Simulation summary

r2SCAN predicts that ZnNi₂Ge₃ [C222₁] has a shear modulus of elasticity of 65 GPa and a Young's modulus (Y) of 167 GPa. r2SCAN predicts that Hf6Tl3C4 [P-6m2] has a shear modulus of elasticity of 89 GPa and a Young's modulus (Y) of 220 GPa. r2SCAN gives BiZnAgY₅ [Fmmm] a shear modulus of elasticity of 31 GPa and a Young's modulus (Y) of 79 GPa. r2SCAN+rVV10 gives Sn₂K₂O₃ [C2/m] a shear modulus of elasticity of 21 GPa and a Young's modulus (Y) of 52 GPa. r2SCAN predicts that CoTc₂V₂Ti [Cmmm] has a shear modulus of elasticity of 105 GPa and a Young's modulus (Y) of 272 GPa. r2SCAN+rVV10 gives Ba₂₀OTe₁₉ [P1̄] a shear modulus of elasticity of 17 GPa and a Young's modulus (Y) of 43 GPa. r2SCAN+rVV10 gives AlO(OH) (aluminum oxyhydroxide) [P6₃mc] a shear modulus of elasticity of 67 GPa and a Young's modulus (Y) of 172 GPa. When AlO(OH) (Pmn21) is measured, the shear modulus is 145.2 GPa (single crystal, Brillouin scattering). r2SCAN+rVV10 gives NiGaF7 [Pmma] a shear modulus of elasticity of 20 GPa and a Young's modulus (Y) of 51 GPa. r2SCAN predicts that CoNi12Ga3 [Im-3m] has a shear modulus of elasticity of 94 GPa and a Young's modulus (Y) of 245 GPa. r2SCAN predicts that thoreaulite (Ta₂SnO₆) has a shear modulus of elasticity of 71 GPa and a Young's modulus (Y) of 180 GPa. r2SCAN+rVV10 gives Ge₂AsTe₃ [Immm] a shear modulus of elasticity of 22 GPa and a Young's modulus (Y) of 60 GPa. r2SCAN+U predicts that K₂BaV₂O₁₆P₄ [Cm] has a shear modulus of elasticity of 30 GPa and a Young's modulus (Y) of 76 GPa. r2SCAN gives In4Hf3O12 [P-1] a shear modulus of elasticity of 67 GPa and a Young's modulus (Y) of 179 GPa. r2SCAN+rVV10 predicts that Hf₁₂NiBe₁₁HgCs₂Te₁₂ [P1] has a shear modulus of elasticity of 27 GPa and a Young's modulus (Y) of 66 GPa. r2SCAN gives Ni₃Ge₂ [P6₃/m] a shear modulus of elasticity of 64 GPa and a Young's modulus (Y) of 172 GPa. r2SCAN predicts that Th₂Al₈La₅SrO₂₄ [P4̄m2] has a shear modulus of elasticity of 118 GPa and a Young's modulus (Y) of 296 GPa.